Computed values

Formula	Space group	Case	lab value	Functional	Calculated lowest direct band-gap energy E_dir [eV]
zinc-blende ZnSe	-	ε_biax = +2% in the (001) plane	unstrained ZnSe (F-43m): band gap = 2.82 eV	HSE06@PBE	2.206
LiCdN	F-43m	on the lattice of LiZnN	-	B3LYP	1.427
ordered Sc0.5Al0.5N	P-4m2, tetragonal	-	-	GW (G₀W₀@PBE)	4.182
HT-LiCoO2	-	-	-	LDA	0.950
NaHF2	R-3m, rhombohedral	at 4 GPa	-	PBE0	10.39
Li3Sb	Fm-3m, cubic	+0.5% strain applied along the [111] axis	Li3Sb (Fm-3m): smallest direct gap = 3.1 eV (film, optical)	PBE	2.298
zinc-blende GaP	F-43m	-	smallest direct gap = 2.78 eV (zincblende, 300 K, at zone centre)	PBE	1.586
rock-salt TlI	-	-	TlI (Cmcm): band gap = 2.8 eV	GW (G₀W₀@PBE)	2.819
rock-salt PbSe	Fm-3m, cubic	ε_biax = -0.8% in the (001) plane	unstrained PbSe (rocksalt, Fm-3m): smallest direct gap = 0.29 eV (300 K, direct)	TPSS	0.376
HfSiS4	I41/amd	-	-	PBE0@PBE	3.619
K2Te	Fm-3m	-	-	GW (G₀W₀@LDA)	3.676
Li2CP2	I4/mmm, tetragonal	-	-	HSE06	1.452